Zr2MoNi [P4/mmm]
functional: DFT (r2SCAN)
incompressibility: 146 GPa

Cu$_{12}$Al$_3$Si [P4/mmm, No. 123]
functional: DFT (r2SCAN)
incompressibility: 155 GPa

TaNb$_5$Ru$_6$ [Immm, No. 71]
functional: DFT (r2SCAN)
incompressibility: 250 GPa

HgBi2 [P-3m1]
functional: r²SCAN+rVV10
incompressibility: 27 GPa

La$_2$YC$_6$ [C2/m, No. 12]
functional: DFT (r2SCAN)
incompressibility: 103 GPa

CsNiCl$_3$ [P6$_3$/mmc, No. 194]
functional: r²SCAN+U+rVV10
incompressibility: 23 GPa
experiment: bulk modulus = 22 GPa (295 K, from ultrasonic elastic constants)

K$_3$TaSe$_4$ [Pnma, No. 62]
functional: r²SCAN+rVV10
incompressibility: 19 GPa

LiHgPaCl$_6$ [P$\bar{3}$1c, No. 163]
functional: r²SCAN+rVV10
incompressibility: 7 GPa

Cr$_2$Al [P$\bar{3}$m1, No. 164]
functional: DFT (r2SCAN)
incompressibility: 109 GPa

ZnNi2O4 [I41/amd]
functional: r²SCAN+U
incompressibility: 182 GPa

Sc$_2$Pt$_4$GaGe [Amm2, No. 38]
functional: DFT (r2SCAN)
incompressibility: 167 GPa

Hf$_3$Te$_4$ [P6$_3$/m, No. 176]
functional: r²SCAN+rVV10
incompressibility: 56 GPa